1. L12 Ni$_{3}$Fe, at a pressure of 5 GPa: r2SCAN volume per atom 10.6 Å³/atom; vs experimental value: Ni3Fe (Pm-3m) at ambient pressure: volume 11.14 Å³/atom (diffraction)
2. LaLuAl$_{2}$O$_{6}$ (space group P4/mmm), at a pressure of 2.5 GPa: r2SCAN effective mass of electrons 0.51 m0
3. Ge$_{4}$STe$_{3}$ (space group Pm), +4.5% (010) biaxial strain: rev-vdW-DF2 (remark: doubtful: the gap is so narrow that the bands may be inverted) effective mass of electrons 0.31 m0
4. GeSiO$_{4}$ (space group P-42$_{1}$m), -2.4% (100) biaxial strain: rigid-ion Morse (force field) E$_{strain}$ 19.33 meV atom⁻¹, mean in-plane stress (negative in compression) -14.88 GPa